[HSE06] AlIn2PSb2 (Cm), at 1 GPa: calculated smallest direct gap = 1.035 eV
[r2SCAN] tantalum molybdenum nitride (TaMoN) (P4/nmm): mean atomic volume = 12.3 Å³/atom [experiment: volume 12.34 Å³/atom (diffraction)]
[r²SCAN+rVV10] niobium telluride (Nb3Te2) (I4/mmm), biaxially strained by -1% in the (001) plane: mean density of states in a window of roughly ±0.2 eV centred on E_F = 0.443 states/eV per atom
[HSE06] cesium potassium bromide (CsK2Br3) (P-3m1): calculated smallest direct gap = 5.423 eV